Computed values

Formula & Symmetry & System & Functional & Remark & Result & measured \\
\hline
TiNbGe2Si2 & C2 & -2.4% uniaxial strain along [010] & PBEsol & - & volume per atom 14.6 Å3/atom & - \\
Ti$_2$FePd$_9$ & P4/mmm & strained +4.5% in shear between [001] and [100] & PBEsol & - & total magnetic moment per atom 0.37 μB per atom & - \\
K2MgI4 & Cmmm & - & optB88-vdW & - & hole effective mass m$_h$* harmonically averaged over directions 0.890 m₀ & - \\
Fe$_4$Pd$_3$Pt$_2$ & Imm2 & - & r2SCAN & - & E$_f$ -0.18 eV/atom & - \\
Ca2CuGa3Al4 & P-4m2 & - & r²SCAN+rVV10 & - & mean density of states in a window of roughly ±0.2 eV centred on E$_F$ 0.209 states/eV per atom & - \\
HgPb$_2$SnTe$_4$ & P2/m & - & HSE06 & - & computed bandgap energy 0.00 eV & - \\
AgSn$_2$Sb & R$\bar{3}$m & under biaxial strain of -0.5% in the (0001) plane & LDA & - & mean density of states in a window of roughly ±0.2 eV centred on E$_F$ 0.414 states/eV per atom; mean Fermi speed 9.724 10⁵ m/s; E$_{strain}$ 0.223 meV atom⁻¹; avg. in-plane stress (+ = tension) -0.202 GPa & - \\
Ag$_2$CoSiTe$_4$ & I$\bar{4}$2m & - & HSE06 & doubtful: it includes the strain energy of another functional's geometry & E$_f$ -0.23 eV/atom & - \\
NbWGaC & Pm & - & LDA+SOC & - & computed bandgap energy 0.00 eV & - \\
MgLi$_2$PbS$_4$ & I$\bar{4}$2m & - & HSE06 & - & E$_f$ -0.99 eV/atom & - \\
CrMn2AuN & P4/mmm & - & r2SCAN & doubtful & bulk elastic modulus 144 GPa & - \\
BaIrGeO$_6$ & P312 & +2% biaxial (0001) strain at constant perpendicular cell length & HSE06 & doubtful & computed bandgap energy 1.06 eV & - \\
strontium iron niobate (Sr$_2$FeNbO$_6$) & C2/m & uniaxial strain ε = +2.4% along [010] & r²SCAN+rVV10 & not the ground state & highest spin moment of any atom 4.053 μB; E$_{strain}$ 5.307 meV atom⁻¹; σ (uniaxial, tension positive) 5.649 GPa & - \\
MnSnF$_6$ & P$\bar{1}$ & - & r2SCAN & - & bulk elastic modulus 15 GPa & - \\
carbon diselenide (CSe$_2$) & Cmce & - & r²SCAN+rVV10 & - & computed lowest direct bandgap 2.251 eV & - \\
C$_3$S$_8$ & P$\bar{1}$ & - & PET-OMat-S+D3(BJ) (machine-learned potential) & - & volume per atom 19.8 Å3/atom & volume = 20.98 Å³/atom (diffraction) \\
magnesium orthogermanate (Mg$_2$GeO$_4$) & I4/mmm & 16 GPa & HSE06+BSE & - & real part of the complex refractive index at 589 nm with excitonic effects 1.850 & Mg2GeO4 (spinel, Fd-3m) at ambient pressure: refractive index = 1.768 (at 589 nm) \\
VSnSe3Te & C2/m & cell parameters taken from VPtSe3Te & rev-vdW-DF2 & - & total magnetic moment per atom 0.13 μB per atom & - \\
YP5 & P21/m & +3% uniaxial strain along [100], other dimensions held & HSE06 & - & computed lowest direct bandgap 1.381 eV; E$_{strain}$ 6.280 meV atom⁻¹; σ (uniaxial, tension positive) 3.242 GPa & - \\
Sc$_4$FeCo & P4/mmm & - & LDA & - & total magnetic moment per atom 0.05 μB per atom & - \\
Au2InSn & Pm & Pm order with 0% unlike pairs & PET-OMat-S (machine-learned potential) & - & volume per atom 23.9 Å3/atom & - \\
ordered Mg$_{0.5}$Zn$_{0.5}$MoN$_2$ & P$\bar{3}$m1 & - & r2SCAN & - & a 2.902 Å; lattice parameter c 10.83 Å; density 7.094 g cm⁻³; mean nearest-neighbor separation 2.137 Å & - \\
Y$_3$Sc$_3$Al$_2$N$_8$ & R3m & - & PET-OMat-S (machine-learned potential) & - & volume per atom 11.9 Å3/atom & - \\
ordered Zn$_{0.5}$Hg$_{0.5}$AsP & C2 & C2-type order, 50% pairs of dissimilar atoms & PET-MAD-S 1.6 (machine-learned potential) & - & energy relative to the C2 ordering with 67% unlike pairs 7.902 meV atom⁻¹ & - \\
Ag$_2$MgSnS$_4$ & I$\bar{4}$2m & - & M11 & - & computed bandgap energy 6.25 eV & - \\
ZrNb$_3$Os & R3m & - & PET-OMat-S (machine-learned potential) & - & shear modulus (VRH average) 62.06 GPa; Young's modulus E in the Hill approximation 167.4 GPa; single-crystal elastic constant C11 260.7 GPa; single-crystal elastic constant C12 144.9 GPa; single-crystal elastic constant C13 147.0 GPa; single-crystal elastic constant C33 264.6 GPa & - \\
Ba$_2$AuP & R3m & - & HSE06 & - & single-crystal elastic constant C33 39.65 GPa; single-crystal elastic constant C44 12.11 GPa; polycrystalline Poisson's ratio ν (Hill average) 0.277; v$_L$ (polycrystal) 2.732 km s⁻¹; v$_t$ (polycrystal) 1.518 km s⁻¹; Debye temperature (elastic) 150.3 K & - \\
In$_2$Al$_4$P$_5$Sb & P3m1 & - & PBEsol & - & E$_f$ -0.35 eV/atom & - \\
ordered Cd$_{0.2}$Zn$_{0.8}$O & Immm & - & MACE-MPA-0 (machine-learned potential) & - & shear modulus (VRH average) 52.90 GPa; Young's modulus E in the Hill approximation 142.7 GPa; polycrystalline Poisson's ratio ν (Hill average) 0.349; v$_L$ (polycrystal) 5.742 km s⁻¹; v$_t$ (polycrystal) 2.764 km s⁻¹; Debye temperature (elastic) 417.4 K & - \\
V2Al & I4/mmm & - & PBEsol & - & minimum optical phonon frequency ω$_{min}$ at the Γ point (imaginary modes negative) 271.0 cm-1 & - \\
Ti$_4$FeAu$_3$ & P4/mmm & - & r2SCAN & - & E$_f$ -0.33 eV/atom & - \\
TaIr$_2$Al$_3$ & P4/mmm & - & MS0 & - & mean density of states in a window of roughly ±0.2 eV centred on E$_F$ 0.196 states/eV per atom & - \\